Computed values

r2SCAN run on Cr2GaC (chromium gallium carbide) in P63/mmc, No. 194 finished: effective isotropic shear modulus μ = 94.9 GPa, effective isotropic Young modulus Y = 233 GPa, elastic constant C11 = 263 GPa, elastic constant C12 = 92.2 GPa, elastic constant C13 = 73.8 GPa, elastic constant C33 = 284 GPa
HSE06+D3 run on NaBH4 in P42/nmc finished: effective isotropic shear modulus μ = 13.9 GPa, effective isotropic Young modulus Y = 35.0 GPa, isotropic Poisson ratio ν = 0.263
vdW-DF-cx run on TiBe12 in I4/mmm finished: effective isotropic shear modulus μ = 133 GPa, effective isotropic Young modulus Y = 292 GPa, isotropic Poisson ratio ν = 0.101, elastic constant C11 = 345 GPa, elastic constant C12 = -1.9 GPa, elastic constant C13 = 31.8 GPa [experiment: shear modulus = 128 GPa (D2b), Young's modulus = 294.9 GPa (polycrystal, nanoindentation), Poisson's ratio = 0.099 (D2b)]
revTPSS run on BeAlSiO4(OH) in P21/c finished: effective isotropic shear modulus μ = 93.3 GPa, effective isotropic Young modulus Y = 231 GPa, isotropic Poisson ratio ν = 0.237, elastic constant C11 = 276 GPa, elastic constant C12 = 81.2 GPa, elastic constant C13 = 97.3 GPa
r2SCAN+D3 run on MnV2O4 in Fd-3m (remark: D3 may have made this false) finished: effective isotropic shear modulus μ = 46.6 GPa, effective isotropic Young modulus Y = 129 GPa, isotropic Poisson ratio ν = 0.382, elastic constant C11 = 219 GPa, elastic constant C12 = 162 GPa, elastic constant C13 = 162 GPa
SCAN run on calcite-type ZnCO3 finished: effective isotropic shear modulus μ = 59.3 GPa, effective isotropic Young modulus Y = 156 GPa, isotropic Poisson ratio ν = 0.312, elastic constant C11 = 267 GPa, elastic constant C12 = 118 GPa, elastic constant C13 = 85.9 GPa
MS2 run on layered LiCoO2 in R-3m finished: effective isotropic shear modulus μ = 102 GPa, effective isotropic Young modulus Y = 253 GPa, isotropic Poisson ratio ν = 0.242, elastic constant C11 = 395 GPa, elastic constant C12 = 108 GPa, elastic constant C13 = 68.2 GPa [experiment: shear modulus = 80 GPa (pulse-echo ultrasound), Young's modulus = 191 GPa (nanoindentation), Poisson's ratio = 0.24 (pulse-echo ultrasound)]
optB86b-vdW run on V2GeC MAX phase finished: effective isotropic shear modulus μ = 105 GPa, effective isotropic Young modulus Y = 266 GPa, isotropic Poisson ratio ν = 0.265, elastic constant C11 = 297 GPa, elastic constant C12 = 128 GPa, elastic constant C13 = 140 GPa